First-principles data

RuI3, platinum substituting for ruthenium (PtRu) in a sheet, 1 in every 8 substituted by DFT (r2SCAN) -> work function 5.42 eV
Pt4In, thin (100)-oriented layer, ~9 Å slab cut parallel to {310} of the cubic parent structure, with Pd occupying the outermost Pt sites by PBEsol+DMFT -> calculated band gap 0.00 eV
ScPO4 (space group Cmcm) by DFT-LDA (remark: doubtful: it includes the strain energy of another functional's geometry) -> formation energy -3.24 eV/atom
Ti5NbCN5 (space group P3m1), neutral Ti vacancy (site 5 of 5), 48-atom cell, from the pure elements by DFT (PBEsol) -> formation energy 3.56 eV
MgZnSe2 (space group P3m1), antimony substituting for selenium (SbSe) (next to 1 Mg and 3 Zn), 1 in every 18 substituted by DFT (PBEsol) (remark: doubtful: the moment doesn't fit the electron count, so bands are partly filled on this k-mesh) -> net spin moment of the cell 0.745 μB, largest spin moment on one atom 0.144 μB
Cd2InVAs4 (space group I-4), W substituting for V, 1 in 4 by hybrid DFT (HSE06) -> density of states within about 0.4 eV of the Fermi level 0.202 states/eV per atom
MgCu2 (space group P63/mmc), neutral Mg vacancy, 36-atom cell by r2SCAN+rVV10 -> density of states within about 0.4 eV of the Fermi level 0.369 states/eV per atom
cubic Laves phase TiCr2, gallium substituting for titanium (GaTi), 1 in every 8 substituted by hybrid DFT (HSE06) -> density of states within about 0.4 eV of the Fermi level 0.471 states/eV per atom
In2Ga3PSb4 (space group R3m), (11-20) surface, 4.3 Å slab by DFT (r2SCAN) -> mean distance to the nearest neighbour 2.571 Å, distance between the film's outermost nuclei 3.216 Å, shortest distance between two atoms 2.294 Å
Ba2CdTeO6 (space group Fm-3m), (110) surface, 11.8 Å film by HISS+SOC -> calculated smallest direct gap 3.406 eV; vs expt.: bulk Ba2CdTeO6 (I4/m): band gap = 3.3 eV (powder, diffuse reflectance)
Rh2Zn4GeSi (space group P-6m2), (11-20) surface, 10.2 Å slab by hybrid DFT (HSE06) -> work function 4.73 eV
In5PAs4 (space group Imm2), (100) surface, 6.4 Å slab by DFT (r2SCAN) -> surface energy 0.64 J/m2
MnNiSn (space group F-43m) by r2SCAN+rVV10 -> density of states within about 0.2 eV of the Fermi level 0.588 states/eV per atom, mean Fermi velocity 5.743 10⁵ m/s, spin polarisation near the Fermi level -14.80 %, largest spin moment on one atom 3.885 μB
Pb5S3Te2 (space group R-3m), (010) surface, 6.5 Å slab by MACE-MPA-0 (machine-learned potential) -> surface energy 0.38 J/m2
SrRhO6I (space group P312), (11-20) surface, 10.4 Å film by r2SCAN+rVV10 -> ionization energy 5.79 eV
HgAsP (space group P3m1), (11-20) surface, 7.0 Å film by hybrid DFT (HSE06) -> calculated band gap 0.45 eV
tetragonal Mg2CoH5, neutral hydrogen vacancy (VH) (site 2 of 2), periodic cell with 32 atoms by r2SCANh (remark: doubtful: the run may have ended in a false, metastable or unconverged electronic or spin state) -> calculated widest gap near the Fermi level 0.468 eV, calculated gap between filled and empty levels 0.000 eV, net spin moment of the cell 0.250 μB, largest spin moment on one atom 0.314 μB; vs expt.: undoped Mg2CoH5 (P4/nmm): band gap = 2.0 eV (empty Mg p-states to valence band edge, X-ray absorption and emission)
CoPt4Cu5 (space group P-1), (100) surface, 8.5 Å slab by DFT (r2SCAN) -> surface energy 1.98 J/m2
CuInO3 (space group R3m), chlorine substituting for oxygen (ClO) (site 3 of 3), 1 in every 21 substituted by PBEsol+DMFT -> largest lasting moment of a d shell in the paramagnet 0.231 μB, largest instantaneous moment of a d shell 0.917 μB
NbCrN (space group P4/nmm), (110) surface, 8.5 Å film by optB88-vdW -> calculated band gap 0.00 eV
O3-type NaTiS2, (11-20) surface, 6.9 Å slab by DFT (r2SCAN) -> surface energy 0.65 J/m2
ScRuCo2C (space group P4/mmm) by WC -> density of states within about 0.4 eV of the Fermi level 0.578 states/eV per atom, spin polarisation near the Fermi level -23.71 %, largest spin moment on one atom 0.511 μB
La3Pd3Ge, thin (010)-oriented layer, around 9 Å in thickness, indices relative to the ordered structure's axes by DFT (r2SCAN) -> work function 3.25 eV
wurtzite ZnSe (space group P6_3mc) by WC (remark: doubtful: it includes the strain energy of another functional's geometry) -> formation energy -0.67 eV/atom; vs expt.: ZnSe (F-43m): formation enthalpy = -163 kJ/mol (298 K)
Co6NiGe4 (space group P3m1) by DFT (r2SCAN) -> density of states within about 0.4 eV of the Fermi level 0.707 states/eV per atom, spin polarisation near the Fermi level -42.98 %, largest spin moment on one atom 2.005 μB
MgPb2S2Se (space group P3m1), neutral sulfur vacancy (VS) (next to 6 Pb), periodic cell with 24 atoms by hybrid DFT (HSE06) -> calculated widest gap near the Fermi level 0.950 eV, calculated gap between filled and empty levels 0.950 eV
CdZnO2 (space group Pna21), (010) surface, 6.9 Å film by hybrid DFT (HSE06) -> calculated band gap 2.28 eV
Cu6InO8 (space group Fm-3m), lead substituting for indium (PbIn), 1 in every 4 substituted by r2SCAN+rVV10 -> substitution energy 1.92 eV
CaTa2O6 (space group C2/m), neutral calcium vacancy (VCa), relative to the pure elements, supercell of 36 atoms by hybrid DFT (HSE06) -> formation energy 11.88 eV
Co6GaAl5 (space group Cmmm) by r2SCAN+rVV10 -> calculated band gap 0.00 eV
Ag5Cu (space group P4/mmm) by DFT (r2SCAN) -> lattice constant a 2.887 Å, lattice constant c 11.75 Å, density 10.23 g/cm³, mean distance to the nearest neighbour 2.784 Å, shortest distance between two atoms 2.682 Å
ScZr5Rh6 (space group Cmmm) by MACE-MPA-0 (machine-learned potential) (remark: without LO-TO splitting) -> highest zone-center phonon frequency 212 cm-1